| Formula | Space group | Case | Method | Remark | Result | measured |
|---|---|---|---|---|---|---|
| Al6P3As2Sb | P3m1 | - | r2SCAN | - | formation energy -0.58 eV/atom | - |
| Ca2LaRuO6 | P-1 | using the Ba2LaRuO6 cell parameters | mBJ | - | magnetic moment 0.30 μB/atom | - |
| In3BNSb3 | R3m | - | PET-OMat-S (machine-learned potential) | - | formation energy 0.36 eV/atom | - |
| Cu2Ga2SeSTe2 | C2 | - | MACE-MPA-0+D3(BJ) (machine-learned potential) | without LO-TO splitting | highest zone-center phonon 295 cm-1 | - |
| ordered In0.5Ga0.5S | P21/m | +1.6% (010) biaxial strain | LDA | - | calculated band gap 0.56 eV | - |
| Au3Cu | Pm-3m | - | rev-vdW-DF2 | - | density of states within about 0.4 eV of the Fermi level 0.287 states/eV per atom | - |
| RhNiP | P-62m | - | PBEsol+DMFT | - | largest lasting moment of a d shell in the paramagnet 0.047 μB; largest instantaneous moment of a d shell 1.180 μB; mass enhancement of the quasiparticles 1.142 | - |
| KZnSb | P-6m2 | - | r2SCAN | - | volume 31.6 Å³/atom | KZnSb (P63/mmc): volume 31.24 Å³/atom (diffraction) |
| Ta5Pt | C2/m | -0.75% (100) biaxial strain | PBEsol | without LO-TO splitting | highest zone-center phonon 189 cm-1 | - |
| Mg4IrPtAl2 | P-6m2 | - | PBEsol | without LO-TO splitting | highest zone-center phonon 357 cm-1 | - |
| FeP | I41md | - | PBEsol+SOC | - | magnetic moment 0.56 μB/atom | - |
| CoZnSi | P21/m | using the CoAlSi cell parameters | PBEsol | - | lowest optical phonon at the zone centre (negative if imaginary) 109.3 cm⁻¹ | - |
| Y4AsBiSb2 | Cmmm | -2.4% biaxial strain in the (001) plane | MACE-MPA-0 (machine-learned potential) | without LO-TO splitting | highest zone-center phonon 200 cm-1 | - |
| MgY2SiO6 | I4/m | using the MgLa2SiO6 cell parameters | WC | - | calculated band gap 3.48 eV | - |
| Cu2MgI4 | I-42m | - | HISS | - | calculated band gap 3.88 eV | - |
| Ca2CoNiIn4 | Amm2 | using the Ca2NiAuIn4 cell parameters | r2SCAN | - | density of states within about 0.2 eV of the Fermi level 0.490 states/eV per atom; spin polarisation near the Fermi level -18.20 %; largest spin moment on one atom 1.701 μB | - |
| LaCoAl5 | P4/mmm | external pressure of 6 GPa | PBEsol | - | calculated band gap 0.00 eV | - |
| TiPt2Se4Te2 | P-3m1 | uniaxial strain ε = +1% along [11-20] | r2SCAN+D3(BJ) | - | volume 23.0 Å³/atom | - |
| 2H-BaNiO3 | P63/mmc | +1% (0001) biaxial strain | r2SCAN | - | calculated band gap 1.70 eV | - |
| BiAsSeTe2 | R-3m | - | HSE06 | - | calculated band gap 0.59 eV | - |
| Cr2Pd | P4/nmm | at 2 GPa | HSE12s | - | density of states within about 0.2 eV of the Fermi level 0.516 states/eV per atom | - |
| NbVAu2 | P4/mmm | +0.75% (110) biaxial strain | optPBE-vdW | without LO-TO splitting | highest zone-center phonon 191 cm-1 | - |
| LiO | P42/mnm | -1% biaxial strain in the (001) plane | LDA | - | calculated smallest direct gap 3.557 eV | unstrained LiO (P63/mmc): optical gap 3.0 eV (powder, 295 K, UV/Vis diffuse reflectance) |
| ordered Sn0.25Si0.75 | Pmmn | -0.75% (010) biaxial strain | r2SCAN | - | lowest optical phonon at the zone centre (negative if imaginary) 74.78 cm⁻¹ | - |